First-principles data

crystal, symmetry, case, theory, remark, highest Γ-point phonon frequency [cm⁻¹], observed
C2H12F6N6Ti, C2/m, at 2 GPa, r²SCAN+D3(BJ), without LO-TO splitting, 3584, -
tetragonal sodium iron hydride (Na2FeH4), I4/mmm, -, PET-OMat-S (machine-learned potential), without LO-TO splitting, 1544, -
tetragonal intermetallic TiAu2In, P4/mmm, -, DFT-r2SCAN, without LO-TO splitting, 221, -
cubic platinum silicide (Pt7Si), Fm-3m, -, PET-OMAD-S (machine-learned potential), without LO-TO splitting, 209, -
rhombohedral intermetallic LaPdCuGa, R3m, -, DFT-HSE06, without LO-TO splitting, 194, -
Sr2VPtO6, Fm-3m, -, PET-OMAD-S (machine-learned potential), without LO-TO splitting, 691, -
orthorhombic C7H13Cl2N, P212121, at 0.5 GPa, r²SCAN+D3(BJ), without LO-TO splitting, 3144, -
trigonal indium tin chromium fluoride (InSnCrF6), P3, -, r²SCAN+rVV10, doubtful; without LO-TO splitting, 543, -
hexagonal intermetallic Ru9Co, P-6m2, -, SevenNet-0 (machine-learned potential), without LO-TO splitting, 239, -
tetragonal barium zirconium lead oxide (Ba2ZrPbO6), P4/mmm, -, SCAN, without LO-TO splitting, 707, -
monoclinic molybdenum tungsten oxide (MoWO5), C2/c, -, MACE-MPA-0 (machine-learned potential), without LO-TO splitting, 849, -
wurtzite ZnS, P63mc, -, CHGNet 0.3.0 (machine-learned potential), without LO-TO splitting, 250, "ZnS (F-43m): highest zone-centre phonon = 278 cm⁻¹ (at 16 K, by Raman scattering)"